Computed values

Ga2AlN3 (P3m1), P substituting for N (site 1 of 6), 1 in 24 / HSE06@PBE / calculated largest energy gap near the Fermi level: 2.808 eV / calculated E_LUMO − E_HOMO: 2.808 eV; vs measured: Ga2AlN3 (alloy, P63mc): band gap 4.09 eV (film, photoluminescence peak)
Ga6In2S3Se5 (P3m1, trigonal) / LDA / calculated largest energy gap near the Fermi level: 0.432 eV / calculated E_LUMO − E_HOMO: 0.432 eV
MgZnHf2O6 (R3), neutral Mg vacancy, 40-atom cell / HSE06@PBE / calculated largest energy gap near the Fermi level: 4.850 eV / calculated E_LUMO − E_HOMO: 0.536 eV / total spin magnetic moment of the cell: 2 μ_B / largest single-site spin moment (m_max): 0.201 μ_B
MgO6Zn5 (Cm, monoclinic), neutral Cu in an interstitial position, 36-atom host supercell / RPBE / calculated largest energy gap near the Fermi level: 1.441 eV / calculated E_LUMO − E_HOMO: 0.000 eV
MoS2Se2W (P3m1, trigonal), substitutional Br on the S site (site 2 of 4), substituted fraction x = 1/12 / PBE (remark: doubtful) / calculated largest energy gap near the Fermi level: 0.427 eV; vs measured: MoS2Se2W (alloy, P63/mmc): optical gap 1.74 eV (nanostructure, UV-Vis absorbance)
AlIn2N5Sc2 (R3m, rhombohedral) / PBE / calculated largest energy gap near the Fermi level: 1.014 eV / calculated E_LUMO − E_HOMO: 1.014 eV
Ge5N8Si (I-4, tetragonal) / LDA / calculated largest energy gap near the Fermi level: 2.287 eV / calculated E_LUMO − E_HOMO: 2.287 eV
sulvanite-type copper tantalum sulfide (P-43m, cubic), substitutional Zn on the Cu site, with 16.7% zinc / LDA / calculated largest energy gap near the Fermi level: 1.760 eV / calculated E_LUMO − E_HOMO: 0.000 eV; vs measured: undoped Cu3TaS4 (P-43m): optical gap 2.7 eV (at an unstated temperature, by optical absorption)
LiAsF6 (lithium hexafluoroarsenate) (R-3, rhombohedral) / LAK / calculated largest energy gap near the Fermi level: 6.070 eV / calculated E_LUMO − E_HOMO: 6.070 eV
MoSe8W3 (Pmm2, orthorhombic), substitutional Br on the Se site (site 4 of 4), with 6.25% bromine / WC / calculated largest energy gap near the Fermi level: 0.591 eV / calculated E_LUMO − E_HOMO: 0.000 eV
MnSe (manganese selenide) (R-3m, rhombohedral), substitutional Al on the Mn site, substituted fraction x = 1/14 / LDA / calculated largest energy gap near the Fermi level: 0.239 eV / calculated E_LUMO − E_HOMO: 0.085 eV; vs measured: undoped MnSe (NaCl type, Fm-3m): band gap 2.5 eV
Sn2SeS3, neutral S-on-Sn antisite (next to 4 S and 2 Se) in a sheet, 36-atom cell / PBE / calculated largest energy gap near the Fermi level: 1.181 eV / calculated E_LUMO − E_HOMO: 1.181 eV
Ge2Sc2Te5 (P-3m1, trigonal), substitutional As on the Te site (next to 6 Ge), substituted fraction x = 1/20 / PBE / calculated largest energy gap near the Fermi level: 0.556 eV / calculated E_LUMO − E_HOMO: 0.000 eV
O1-nickel dioxide, substitutional Co on the Ni site, doped at 1 in 9, biaxially strained by -0.5% in the (0001) plane / HSE06 (remark: doubtful: the step to a band edge, which was taken from another method's bands, may not hold here) / calculated largest energy gap near the Fermi level: 2.191 eV / calculated E_LUMO − E_HOMO: 2.191 eV
Ga2Al3P2As3 (Cm) / LDA / calculated largest energy gap near the Fermi level: 1.353 eV / calculated E_LUMO − E_HOMO: 1.353 eV
γ-indium(III) selenide, substitutional Cd on the In site (5-fold site), substituted fraction x = 1/12 / LDA / calculated largest energy gap near the Fermi level: 0.751 eV / calculated E_LUMO − E_HOMO: 0.000 eV; vs measured: undoped In2Se3 (γ, P61): band gap 1.81 eV
BiBr9Cs3Sb (P3m1, trigonal) / HSE06@PBE / calculated largest energy gap near the Fermi level: 2.963 eV / calculated E_LUMO − E_HOMO: 2.963 eV
Al5GaIn2N8 (P3m1, trigonal), neutral antisite In on the Al sublattice (site 5 of 5), 48-atom host supercell / HSE06@PBE / calculated largest energy gap near the Fermi level: 2.067 eV / calculated E_LUMO − E_HOMO: 2.067 eV
hexagonal diamond Si (P63/mmc), neutral Li interstitial, 48-atom cell / WC / calculated largest energy gap near the Fermi level: 0.285 eV / calculated E_LUMO − E_HOMO: 0.000 eV; vs measured: undoped Si (4-layer polytype, P63/mmc): band gap 1.2 eV (optical transmission)
CdSe5Zn4 (Cm, monoclinic), substitutional P on the Se site (site 5 of 5), substituted fraction x = 1/15 / HSE06 / calculated largest energy gap near the Fermi level: 1.595 eV / calculated E_LUMO − E_HOMO: 0.000 eV; vs measured: Cd0.2Zn0.8Se (alloy, zincblende, F-43m): band gap 2.37 eV (film, 300 K, spectroscopic ellipsometry)
O8Ti3Zr (P2, monoclinic) / HSEsol / calculated largest energy gap near the Fermi level: 4.330 eV / calculated E_LUMO − E_HOMO: 4.330 eV
BaO9Sr2Ti3 (P-3m1, trigonal) / HSE06 / calculated largest energy gap near the Fermi level: 3.201 eV / calculated E_LUMO − E_HOMO: 3.201 eV
GeO8Si2Sn (Pm, monoclinic), substitutional Al on the Si site (site 1 of 2), with 25% aluminum / HSE06 / calculated largest energy gap near the Fermi level: 3.706 eV / calculated E_LUMO − E_HOMO: 0.000 eV
AlAs3BGa (P3m1, trigonal), substitutional In on the Ga site, substituted fraction x = 1/9 / HSE06@PBE / calculated largest energy gap near the Fermi level: 0.886 eV / calculated E_LUMO − E_HOMO: 0.886 eV